Task: estimate the PBEsol result for AgSe<sub>3</sub> (space group P4/mmm).
Answer: lattice constant a 2.770 Å, lattice constant c 11.11 Å, density 6.717 g/cm³ and mean distance to the nearest neighbour 2.592 Å

Task: estimate the PBE result for MnTm2C2 (space group P4/mbm).
Answer: lattice constant a 6.308 Å and lattice constant c 3.477 Å

Task: estimate the PBE result for ordered In<sub>0.5</sub>Ga<sub>0.25</sub>Al<sub>0.25</sub>Sb (space group Cm) (under biaxial strain of +3% in the (001) plane).
Answer: lattice constant a 15.51 Å, lattice constant b 4.678 Å, lattice constant c 7.733 Å, density 4.914 g/cm³, mean distance to the nearest neighbour 2.767 Å and shortest distance from Al to its first shell of neighbours 2.707 Å

Q: What does r2SCAN give for Re<sub>3</sub>B (space group Cmcm)?
A: The lattice constant a is 2.900 Å, the lattice constant b is 9.352 Å, the lattice constant c is 7.282 Å, the density is 19.15 g/cm³ and the mean distance to the nearest neighbour is 2.230 Å.
In the lab, it shows a = 2.89, b = 9.313, c = 7.258 Å (diffraction, on the paper's own axes) and a density of 19.4 g/cm³.

Q: What does PBEsol give for cubic BaZrO<sub>3</sub> (-1.2% [111] uniaxial strain)?
A: The lattice constant a is 4.183 Å, the density is 6.274 g/cm³, the mean distance to the nearest neighbour is 2.262 Å, the shortest distance from Zr to its first shell of neighbours is 2.092 Å, the longest distance from Zr to its first shell of neighbours is 2.092 Å and the mean transverse strain is 0.331 %.
When unstrained BaZrO3 (Pm-3m) is measured, a = 4.191 Å (diffraction). When unstrained BaZrO3 (cubic, Pm-3m) is measured, the density is 6.26 g/cm³ (theoretical density).

Task: estimate the PBEsol result for BiS<sub>2</sub> (space group C2/m) (-1.6% [100] uniaxial strain).
Answer: lattice constant a 15.50 Å, lattice constant b 4.021 Å, lattice constant c 11.18 Å, density 6.551 g/cm³, mean distance to the nearest neighbour 2.452 Å and shortest distance from S to its first shell of neighbours 2.051 Å

Task: estimate the PBEsol result for CoAgAl2 (space group P4/mmm) (-2.4% biaxial strain in the (001) plane).
Answer: lattice constant a 2.786 Å, lattice constant c 6.953 Å, density 6.793 g/cm³, mean distance to the nearest neighbour 2.523 Å, shortest distance from Ag to its first shell of neighbours 2.786 Å and longest distance from Ag to its first shell of neighbours 2.839 Å

Task: estimate the PBE result for ZrTaC<sub>2</sub> (space group P4/mmm) (under biaxial strain of +1.6% in the (001) plane).
Answer: lattice constant a 3.297 Å, lattice constant c 4.536 Å, density 9.979 g/cm³, mean distance to the nearest neighbour 2.268 Å, shortest distance from Ta to its first shell of neighbours 2.268 Å and longest distance from Ta to its first shell of neighbours 2.331 Å

Q: What does PBEsol give for MgGaAlO<sub>4</sub> (space group Imma) (-0.8% [100] uniaxial strain)?
A: The lattice constant a is 5.732 Å, the lattice constant b is 5.855 Å, the lattice constant c is 8.296 Å, the density is 4.413 g/cm³, the mean distance to the nearest neighbour is 1.940 Å and the shortest distance from Al to its first shell of neighbours is 1.927 Å.

Task: estimate the PBEsol result for ilmenite-type ZnSnO<sub>3</sub> (space group R-3).
Answer: lattice constant a 5.312 Å and lattice constant c 14.04 Å
Measurements on it find a = 5.284, c = 14.091 Å (ilmenite, powder X-ray diffraction).

Q: What does PBE give for ordered Si<sub>0.5</sub>Sn<sub>0.5</sub> (space group Pmma) (under biaxial strain of -1.5% in the (001) plane)?
A: The lattice constant a is 4.147 Å, the lattice constant b is 4.236 Å, the lattice constant c is 6.200 Å, the density is 4.476 g/cm³, the mean distance to the nearest neighbour is 2.524 Å and the shortest distance from Sn to its first shell of neighbours is 2.611 Å.

Task: estimate the r2SCAN result for cubic perovskite CsMgF<sub>3</sub>.
Answer: lattice constant a 4.194 Å, density 4.823 g/cm³ and mean distance to the nearest neighbour 2.271 Å

Q: What does PBEsol give for WCrO<sub>6</sub> (space group P4/mmm) (external pressure of 3 GPa)?
A: The lattice constant a is 3.710 Å, the lattice constant c is 7.339 Å, the density is 5.454 g/cm³, the mean distance to the nearest neighbour is 1.826 Å, the shortest distance from W to its first shell of neighbours is 1.855 Å and the longest distance from W to its first shell of neighbours is 1.893 Å.

Q: What does LDA give for SiCO4 (space group Cmmm) (at 10 GPa)?
A: The lattice constant a is 5.688 Å, the lattice constant b is 5.668 Å and the density is 4.369 g/cm³.

Q: What does PBE give for VWMoSi<sub>6</sub> (space group Fmm2)?
A: The lattice constant a is 4.526 Å, the lattice constant b is 7.853 Å, the lattice constant c is 13.56 Å, the density is 6.878 g/cm³, the mean distance to the nearest neighbour is 2.588 Å and the shortest distance from Mo to its first shell of neighbours is 2.607 Å.

Task: estimate the PBEsol result for RbMnSb (space group P4/nmm) (+3% biaxial strain in the (001) plane).
Answer: lattice constant a 4.702 Å, lattice constant c 8.299 Å, density 4.745 g/cm³, mean distance to the nearest neighbour 3.040 Å, shortest distance from Sb to its first shell of neighbours 2.749 Å and longest distance from Sb to its first shell of neighbours 2.749 Å
Experiment gives unstrained RbMnSb (P4/nmm) a = 4.733, c = 8.464 Å (diffraction).

Task: estimate the PBEsol result for ordered W<sub>0.5</sub>Mo<sub>0.5</sub>S<sub>3</sub> (space group P4/mmm) (external pressure of 4 GPa).
Answer: lattice constant a 4.576 Å, lattice constant c 9.161 Å, density 4.087 g/cm³ and mean distance to the nearest neighbour 2.288 Å

Q: What does PBE+D3(BJ) give for Nb2Mo2SSe7 (space group P3m1) (+0.8% uniaxial strain along [1-100])?
A: The lattice constant a is 3.351 Å, the lattice constant c is 25.00 Å, the density is 6.608 g/cm³, the mean distance to the nearest neighbour is 2.537 Å, the shortest distance from Se to its first shell of neighbours is 2.536 Å and the longest distance from Se to its first shell of neighbours is 2.597 Å.

Q: What does PBEsol give for KLaRu2O6 (space group P4/mmm)?
A: The lattice constant a is 3.950 Å, the lattice constant c is 7.640 Å, the density is 6.635 g/cm³ and the mean distance to the nearest neighbour is 2.091 Å.

Q: What does PBEsol give for millerite (NiS) (under biaxial strain of -2% in the (0001) plane)?
A: The lattice constant a is 9.225 Å, the lattice constant c is 3.142 Å, the density is 5.856 g/cm³, the mean distance to the nearest neighbour is 2.171 Å, the shortest distance from Ni to its first shell of neighbours is 2.171 Å and the longest distance from Ni to its first shell of neighbours is 2.450 Å.
As measured, unstrained NiS (millerite, R3m) has a = 9.616, c = 3.152 Å (298 K, X-ray diffraction) and a density of 5.5 g/cm³ (given as specific gravity).

Q: What does PBEsol give for Fe<sub>4</sub>Co<sub>3</sub>Ni (space group Pmm2) (under biaxial strain of +2% in the (010) plane)?
A: The lattice constant a is 2.525 Å, the lattice constant b is 8.109 Å, the lattice constant c is 4.335 Å, the density is 8.586 g/cm³, the mean distance to the nearest neighbour is 2.454 Å and the shortest distance from Ni to its first shell of neighbours is 2.439 Å.

Q: What does PBEsol give for TaAl (space group P4/mmm) (+1% [001] uniaxial strain)?
A: The lattice constant a is 2.796 Å, the lattice constant c is 4.213 Å, the density is 10.49 g/cm³, the mean distance to the nearest neighbour is 2.796 Å, the shortest distance from Ta to its first shell of neighbours is 2.796 Å and the longest distance from Ta to its first shell of neighbours is 2.889 Å.

Task: estimate the PBE+D3(BJ) result for WTi<sub>3</sub>S<sub>3</sub>Se<sub>5</sub> (space group Pm) (under biaxial strain of +0.75% in the (001) plane).
Answer: lattice constant a 5.871 Å, lattice constant b 3.361 Å, lattice constant c 12.09 Å, density 5.697 g/cm³, mean distance to the nearest neighbour 2.463 Å and shortest distance from S to its first shell of neighbours 2.399 Å

Q: What does PBE give for YSc2Al2N5 (space group R3m) (at 3 GPa)?
A: The lattice constant a is 3.133 Å, the lattice constant c is 38.00 Å, the density is 4.670 g/cm³, the mean distance to the nearest neighbour is 2.179 Å, the shortest distance from Al to its first shell of neighbours is 2.122 Å and the longest distance from Al to its first shell of neighbours is 2.133 Å.